Simulation summary

When V₂Ni in I4/mcm, #140 is calculated with r2SCAN, the atomic volume is 12.7 Å^3/atom.
We ran r2SCAN on dithallium tritelluride (Tl₂Te₃) in Pnma, #62 and found that its formation energy from the elements is -0.20 eV/atom. As measured, Tl2Te3 (C2/c) has a formation enthalpy of -90.2 kJ/mol (at 298 K, by electromotive force measurements).
When La2GeSiTe in R3m (compare: mixture) is calculated with BEEF-vdW, the BEEF-vdW formation energy is -1.045 eV/atom, the standard deviation σ_BEEF of the formation energy E_f is 0.128 eV/atom, the spread in the energy relative to the mixture of competing phases is 6 meV atom⁻¹ and the fraction of the ensemble in which it is lower in energy than the mixture of competing phases is 0.0 %.
When YRu₂Ga₂B in P4/mmm, #123 is calculated with r2SCAN, the calculated bandgap energy is 0.00 eV.
We ran an optimally tuned hybrid (PBE-based) on ScTeI in Pmmn, #59 and found that its tuned amount of Fock exchange in the short range is 29.6 % and its quadratic spread of the Wannier function used to tune the functional is 3.21 Å².
We ran r2SCAN+rVV10 on Li₂TaN₂ in P3̄m1, #164 and found that its energy width ΔE of the transparent range above the lowest plasmon resonance is 0.49 eV, its width of the energy window where the principal components of Re ε differ in sign is 1.59 eV, its metric chroma (C*) is 44, its L* value is 52, its a* is 44 and its colour coordinate b* is -4.
When Li2NbS3 in P-1 is calculated with r2SCAN, the total magnetic moment per atom is 0.00 μB/atom.
We ran r2SCAN on Ga₇Si₂P₇ in Pmm2, #25 and found that its calculated direct band gap is 1.53 eV.
When Zr5Si3N in P63/mcm is calculated with a learned potential, Reuss's bound at 300 K, on a structure that the potential relaxed and DFT didn't, the Reuss bulk modulus at 300 K from a machine-learning interatomic potential is 157.7 GPa.
When RbSnF₃ in P2₁/m, #11 is calculated with r2SCAN, the calculated bandgap energy is 4.00 eV.
We ran PBEsol, Reuss's bound at 300 K on LiZn₃ in P6₃/mmc, #194 and found that its Reuss lower bound on the bulk modulus at T = 300 K from GGA-PBEsol is 61 GPa.
We ran r2SCAN on K2Ta2O5 in P42/mmc and found that its formation energy from the elements is -2.58 eV/atom.
We ran r2SCAN on PbCl2-type thoria and found that its low-frequency dielectric constant is 36.0. In the lab, ThO2 (Fm-3m) shows a static permittivity of 18.6 (bulk material).
When YPt4Ge12 in Im-3 is calculated with PBEsol, the mass density is 9.10 g/cm³ and the D(EF) is 0.51 per eV per atom.
We ran r2SCAN on Cu₆S₅ in R3̄, #148 and found that its mass density is 4.86 g/cm³, its cohesive energy is 3.51 eV/atom and its D(EF) is 0.762 per eV per atom.
When CaW₂O₆ in R32, #155 is calculated with r2SCAN, the Fermi velocity (RMS average) is 8.09 10⁵ m/s.